Calculated properties

LDA predicts that the (010) facet of Ge₅Si in No. 44 (6.1 Å slab, dangling bonds saturated with H) has an IP of 4.66 eV. PBE gives a sheet of SrCa3Cd4Br16 an IP of 7.43 eV. r²SCAN+rVV10 predicts that a sheet of PbBr2 in P63mc (3 layers) (remark: doubtful) has an IP of 7.14 eV. LDA gives a sheet of GaS in R-3m (1 layer) an IP of 6.34 eV. Measurements on GaS (P63/mmc) find an ionisation energy of 6.5 eV (ultraviolet photoemission in ultrahigh vacuum). PBE predicts that a (010) film of YScInN3 (about 7 Å thick (on the ordered crystal's own axes), with Ga for the outermost Y) has an IP of 4.64 eV. PBEsol predicts that the (11-20) facet of HgZn₃S₄ in No. 156 (7.7 Å thick film) has an IP of 5.96 eV. LDA gives the (001) surface of monoclinic InGaO3 in C2/m (11.8 Å film) an IP of 6.88 eV. PBE+rVV10L predicts that a two-dimensional crystal of Hf₂ZrS₆ in No. 12 (2L) has an IP of 6.35 eV. PBE+D3(BJ) gives the (110) facet of antifluorite K₂O in No. 225 (9.0 Å thick film) an IP of 2.47 eV. PBEsol gives the (11-20) facet of NaSnP in No. 186 (5.9 Å thick film) an IP of 3.91 eV. HSE06@PBE predicts that a two-dimensional crystal of portlandite CaH₂O₂ (2L) has an IP of 6.25 eV. r2SCAN gives a sheet of Sn2PtS3Se3 in Cm (1 layer) (remark: doubtful) an IP of 5.92 eV. PBE gives a two-dimensional crystal of PbTe an IP of 4.58 eV. r2SCAN gives the (11-20) facet of Cd₃S₂Te in No. 164 (8.0 Å thick film) an IP of 5.27 eV. PBE+D3(BJ) predicts that a two-dimensional crystal of As₂Te₃ in No. 12 (2L) has an IP of 4.69 eV. PW91 gives the (101) facet of tetragonal TlSe in No. 140 (10.8 Å thick film) an IP of 4.88 eV. PBE+D3(BJ) gives a two-dimensional crystal of 1T-SnSSe (4L) (remark: doubtful) an IP of 5.49 eV. HSE06@PBE gives the (11-20) surface of K2PtC2 in P-3m1 (5.1 Å film) an IP of 2.00 eV. HSE06 predicts that a sheet of WSeTe (remark: doubtful) has an IP of 5.70 eV. WC gives the (11-20) facet of KCaCO₃F in No. 187 (10.3 Å thick film) an IP of 5.43 eV. PBE gives the (100) facet of SrBiO₂I in No. 63 (5.9 Å thick film) an IP of 6.08 eV. PBE gives the (11-20) facet of MgZnSSe in No. 156 (8.1 Å thick film) an IP of 6.17 eV. PBE predicts that the (010) facet of Sr2PbO4-type Cd₂SnO₄ (10.0 Å thick film) has an IP of 5.85 eV. SCAN gives a sheet of InGaSeTe in R3m (4 layers) (remark: doubtful) an IP of 5.43 eV. vdW-DF-C09 predicts that the (010) facet of In₄AlSb₅ in No. 8 (9.1 Å thick film) has an IP of 4.60 eV. PBE gives the (10-10) facet of β-CuCl (12.9 Å thick film) an IP of 5.31 eV. revPBE predicts that the (100) facet of tetragonal HfO₂ (9.0 Å thick film) has an IP of 4.81 eV. r2SCAN predicts that the (11-20) facet of O3-type NaCoO₂ (8.7 Å thick film) has an IP of 3.51 eV. SCAN gives a neutral Se vacancy (3-fold site) in a sheet of Sb4SSe2Te3 (20-atom cell) (remark: doubtful) an IP of 4.34 eV. r2SCAN gives the (10-10) facet of wurtzite InN (15.3 Å thick film) an IP of 5.22 eV. r2SCAN predicts that the (11-20) facet of K₄HgP₂ in No. 166 (5.6 Å thick film) has an IP of 2.10 eV. HSE06@PBE predicts that the (11-20) facet of MgZnO₂ in No. 156 (8.2 Å thick film) has an IP of 7.23 eV.